DFT results

Compound, Space group, Method, Result, measured
lithium pertechnetate (LiTcO4), Fd-3m, hybrid DFT (HSE06), calculated least direct gap 4.67 eV, -
FeMnNbO6, Pna2_1, r2SCAN+U, calculated least direct gap 1.85 eV, -
tellurium trioxide (TeO3), Cmcm, hybrid DFT (HSE06), calculated least direct gap 3.16 eV, -
I2PdSe6, P-1, hybrid DFT (HSE06), calculated least direct gap 1.22 eV, -
IrAsI, P-3m1, hybrid DFT (HSE06), calculated least direct gap 1.84 eV, -
BiCaNa, P4/nmm, DFT (PBE), calculated least direct gap 0.70 eV, -
ScBe2CN, P3m1, hybrid DFT (HSE06), calculated least direct gap 2.65 eV, -
Li3U4O12, P312, DFT (r2SCAN), calculated least direct gap 0.50 eV, -
tin(IV) fluoride (SnF4), Fdd2, hybrid DFT (HSE06), calculated least direct gap 5.46 eV, -
Br8MgSn3, R-3m, hybrid DFT (HSE06), calculated least direct gap 2.81 eV, -
CdSc2HfO6, R3, hybrid DFT (HSE06), calculated least direct gap 5.26 eV, -
Ni2MoO5, I41/amd, r2SCAN+U, calculated least direct gap 1.65 eV, -
Tl2PbMo2O8, R-3m, hybrid DFT (HSE06), calculated least direct gap 4.37 eV, -
BeSiN2, Pmc21, hybrid DFT (HSE06), calculated least direct gap 6.98 eV, -
stannite-type copper cobalt tin sulfide, -, DFT (r2SCAN), calculated least direct gap 0.78 eV, -
mercuric fluoride (HgF2), I-4m2, hybrid DFT (HSE06), calculated least direct gap 1.52 eV, -
AsPPt, P2_13, hybrid DFT (HSE06), calculated least direct gap 1.79 eV, -
GaHf2N5Zn2, R3m, hybrid DFT (HSE06), calculated least direct gap 3.50 eV, -
NiPdP2S2, P21, hybrid DFT (HSE06), calculated least direct gap 2.00 eV, -
HfGeBr6, P312, HSE06+D3, calculated least direct gap 3.60 eV; density 5.00 g/cm³; energy above competing phases -26 meV/atom, -
Ca3Y4Te5Br8, C2/m, hybrid DFT (HSE06), calculated least direct gap 1.61 eV, -
Mo2Nb2O11, R-3m, hybrid DFT (HSE06), calculated least direct gap 3.53 eV, -
I6PbSr2, R-3m, hybrid DFT (HSE06), calculated least direct gap 3.20 eV, -
Al3SbSe4, C2/m, r2SCAN+rVV10, calculated least direct gap 2.00 eV, -
Cs4CaNi3F12, R-3m, r2SCAN+U, calculated least direct gap 5.21 eV, -
Cl7H4O2P3, P1, r2SCAN+D4, calculated least direct gap 3.57 eV, -
BeEuO4Si, P6_3, DFT (r2SCAN), calculated least direct gap 0.60 eV, -
CFLaN2, Cmcm, DFT (r2SCAN), calculated least direct gap 3.13 eV, -
monoclinic Li2MnO3, -, DFT (r2SCAN), calculated least direct gap 2.78 eV, "band gap = 2.17 eV (powder, diffuse reflectance)"
AuCl6FeRb2, C2/m, r2SCAN+U+rVV10, calculated least direct gap 0.85 eV, -
AlAs2Cs2K, Immm, hybrid DFT (HSE06), calculated least direct gap 1.12 eV, -
Ba3CuO5Sr, Cmcm, DFT (r2SCAN), calculated least direct gap 1.07 eV, -